First-principles data

Calculations on Hg₃AsS₄Br (P6₃mc, no. 186) with rev-vdW-DF2 yield a heat of formation of -0.22 eV/atom.

Calculations on brownmillerite-type Sr₂Co₂O₅ (Ima2, no. 46) with vdW-DF3-opt2 yield a net spin moment of 0.13 μB/atom.

With HSE06, we obtain for rock salt NaBr (Fm-3m, no. 225) a calculated lowest direct bandgap of 5.30 eV. Measurements on it find an optical gap of 6.7 eV (lowest absorption peak).

With HISS, we obtain for Li₂MoO₃(TeO₃) (P2₁/c, no. 14) (r2SCAN-optimized structure) a calculated lowest direct bandgap of 4.91 eV.

With r2SCAN+rVV10, we obtain for KNb₃O₈ (Cmcm, no. 63) a heat of formation of -2.88 eV/atom.

Calculations on RhAs3 (Im-3) with HSE06+D3 yield a heat of formation of -0.61 eV/atom.

Calculations on CaV₂O₆ (C2/m, no. 12) with optB88-vdW yield a cell parameter a of 9.898 Å, a lattice constant b of 3.648 Å, a cell length c of 7.155 Å and a lattice angle β of 104.82 deg. In experiments on it, a = 10.063, b = 3.674, c = 7.04 Å (powder, synchrotron X-ray diffraction, on the paper's own axes).

Calculations on BaV₆O₁₁ (P6₃/mmc, no. 194) with PBE+D3 yield a spin moment at the V site of 1.16 Bohr magnetons.

With r2SCAN, we obtain for full-Heusler Ni₂HfSn a longitudinal sound speed c_l of 4.64 km/s, a shear wave velocity of 2.22 km/s and a Debye temp. of 297 K. Measurements on Ni2HfSn (Fm-3m) find a Debye temperature of 280 K (Heusler).

With vdW-DF3-opt2, we obtain for Gd(NO3)(OH)2 (P21) an average volume per atom of 9.9 Å³/atom. In experiments on it, the volume is 10.11 Å³/atom (296 K, diffraction).

With vdW-DF2, Reuss's bound, as under hydrostatic pressure, we obtain for szomolnokite (FeSO₄·H₂O) a K_0 of 45 GPa. In the lab, it shows a bulk modulus of 45.2 GPa (high-pressure XRD).

Calculations on SeCl4 (C2/c) with r2SCAN+rVV10 yield a heat of formation of -0.52 eV/atom. Experiment gives it a formation enthalpy of -188.3 kJ/mol (298 K).